Computed values

NiRh2Zn3 (P4/mmm), on the lattice of NiAu2Zn3 by r²SCAN+SOC => DOS within ~0.2 eV of EF 0.549 states/eV per atom
Hf2In3Mg6Zr (C2/m), P = 6 GPa by SCAN+rVV10 => DOS within ~0.4 eV of EF 0.407 states/eV per atom
AlTi5 (Cmmm) by WC => DOS within ~0.4 eV of EF 1.312 states/eV per atom
NaCl-type InP by HSE06 (remark: without LO-TO splitting) => maximum zone-center phonon frequency (no LO-TO splitting) 152 cm-1 [experiment: InP (zinc blende (B3), F-43m): highest zone-centre phonon = 306.9 cm⁻¹ (confocal micro-Raman)]
HfSSe (P3m1), (0001) biaxial strain, ε = -2% by r²SCAN+D3(BJ) (remark: without LO-TO splitting) => maximum zone-center phonon frequency (no LO-TO splitting) 334 cm-1
ordered ZnSe0.5Te0.5 (P3m1) by HSE06 => a 4.187 Å, cell length c 20.60 Å, density ρ 5.374 g/cm³, average nearest-neighbor distance ⟨dNN⟩ 2.536 Å, shortest Zn–neighbor distance in the first coordination shell 2.470 Å, distance from Zn to its farthest first-shell neighbor 2.665 Å
CaGaPt2Sr (Imm2), (010) biaxial strain, ε = -0.5% by SevenNet-0 (machine-learned potential) => strain-induced change in total energy 0.259 meV/atom, mean in-plane normal stress in the tension-positive convention -0.367 GPa
Ge4IrPd (P4/mmm), lattice parameters set to IrNiGe4 values by PBEsol => DOS within ~0.2 eV of EF 0.240 states/eV per atom
MnCoSi4 (P4/mmm) by TASK => total magnetic moment per atom 0.19 μB/atom
ordered W0.5Mo0.5Ge0.5Si1.5 (Cm) by PET-OMAD-S (machine-learned potential) => wavenumber of the lowest-lying optical phonon at the Brillouin zone centre (negative if imaginary) 148.7 cm-1
KO (P42/mnm) by r2SCAN (remark: doubtful: two programs disagree under PBEsol) => atomic volume 20.2 Å³/atom [experiment: KO (Cmce): volume = 19.10 Å³/atom (diffraction)]
CdMg2Se6Zn3 (P3m1) by LDA => atomic volume 19.1 Å³/atom
InSbSeTe2 (C2/m) by r²SCAN+D3(BJ) => wavenumber of the lowest-lying optical phonon at the Brillouin zone centre (negative if imaginary) 39.50 cm-1
LaNi3Rh2 (Cmmm) by r²SCAN+rVV10 => atomic volume 15.1 Å³/atom
BMg3N3 (P4/mmm), (001) biaxial strain, ε = -0.8% by MACE-MPA-0 (machine-learned potential) => atomic volume 10.8 Å³/atom [experiment: unstrained BMg3N3 (P63/mmc): volume = 12.46 Å³/atom (diffraction)]
Al5Ni (I4/mcm) by TM => theoretical band-gap energy 0.00 eV
Ca2AuZn3 (R-3m) by PBEsol => atomic volume 19.3 Å³/atom
RuNi (Pmmn) by HISS => DOS within ~0.2 eV of EF 0.660 states/eV per atom, mean Fermi velocity ⟨vF⟩ 5.214 10⁵ m/s
F3O4PSn3 (R3) by r²SCAN+rVV10 => atomic volume 16.6 Å³/atom [experiment: volume = 17.34 Å³/atom (diffraction)]
CaInLaZn (Imm2) by PBEsol => a 5.333 Å, lattice parameter b 5.333 Å, cell length c 7.544 Å, density ρ 5.560 g/cm³, average nearest-neighbor distance ⟨dNN⟩ 3.262 Å, average distance from Ca to its 8 nearest neighbors 3.266 Å
PtSe2 (R-3m), at 1 GPa by rVV10 (remark: without LO-TO splitting) => maximum zone-center phonon frequency (no LO-TO splitting) 213 cm-1
InSbSe3 (Cmc21), ε_[100] = -1.5%, uniaxial by r²SCAN+D3(BJ) => a 3.892 Å, lattice parameter b 19.92 Å, cell length c 6.865 Å, density ρ 5.910 g/cm³, average nearest-neighbor distance ⟨dNN⟩ 2.712 Å, shortest Se–neighbor distance in the first coordination shell 2.685 Å [experiment: unstrained InSbSe3 (α, orthorhombic): density = 6.07 g/cm³]
Al3Hf2Zr (Cmmm), lattice parameters set to Hf2ZrIn3 values by PBEsol => wavenumber of the lowest-lying optical phonon at the Brillouin zone centre (negative if imaginary) 106.9 cm-1
PtRu3 (Pm-3m) by HSEsol => theoretical band-gap energy 0.00 eV